Calculated properties

Ba4PdRh7Cd4 in Cm | HSE06 (remark: doubtful: it includes the strain energy of another functional's geometry) | ΔHf: -0.28 eV atom⁻¹
B2 iron monosilicide | r2SCAN | a: 2.729 Å | D_calc: 6.857 g/cm³ | average distance from each atom to its closest neighbor: 2.363 Å | average distance from Si to its 8 nearest neighbors: 2.363 Å; vs lab value: FeSi (Pm-3m): a = 2.77 Å (film, X-ray diffraction); FeSi (cubic, P213): density = 6.09 g/cm³ (theoretical density)